1. β-BaCu4S3: r2SCAN atomic volume 18.2 Å³/atom; vs observed: volume = 18.24 Å³/atom (diffraction)
2. NiSi3As (P3m1): r2SCAN density ρ 4.12 g/cm3, energy relative to competing phases 30 meV/atom, cohesive energy 4.54 eV/atom, DOS(E_F) 0.12 per eV per atom
3. Si: the Si(001) surface with 1 C, 1 O and 2 H added, and 1 Si removed, structure b71b58: PBEsol energy relative to the initial configuration -3.81 eV
4. orthorhombic BaBe2O7Si2 (Pmn21, #31): r2SCAN calculated minimum direct energy gap 6.95 eV
5. TiTc4OsN2 (P-6m2), (20-21) surface: r2SCAN surface energy per unit area 2.99 J m⁻²
6. orthorhombic Al4U (Cmmm, #65): r2SCAN enthalpy of formation -0.19 eV/atom; vs observed: Al4U (orthorhombic, Imma): formation enthalpy = -130.6 kJ/mol, or -0.2707 eV/atom (298 K)
7. monoclinic HKSeSi (C2/m, #12): r2SCAN density ρ 2.68 g/cm3, energy relative to competing phases 42 meV/atom, cohesive energy 3.28 eV/atom
8. trigonal BaNiO6Te (P312, #149): r2SCAN+U atomic volume 14.3 Å³/atom
9. monoclinic Ni4Pr3Sr (P21/m, #11): r2SCAN enthalpy of formation -0.16 eV/atom
10. HfTe2 (P63mc): optB88-vdW atomic volume 31.6 Å³/atom
11. Li2WO4 (Fd-3m): r2SCAN density ρ 5.78 g/cm3, energy relative to competing phases 19 meV/atom, cohesive energy 5.62 eV/atom
12. ATO-type SiO2 with 4 NH bridges: PBE-D3 elastic modulus under isotropic strain 21.3 GPa, RI 1.484, static dielectric constant ε_s 3.93
13. γ-Ge3N4 (Fd-3m): r2SCAN+rVV10 density ρ 6.60 g/cm3, energy relative to competing phases 78 meV/atom, cohesive energy 4.63 eV/atom; vs observed: density = 6.57 g/cm³ (γ, spinel)
14. YZrTe (P4/nmm): PBE atomic volume 25.1 Å³/atom
15. cubic CaIrSi (P213, #198): r2SCAN enthalpy of formation -0.80 eV/atom
16. Rh6B6H (P-62m), no spin: r2SCAN density ρ 9.20 g/cm3, cohesive energy 5.79 eV/atom, DOS(E_F) 0.139 per eV per atom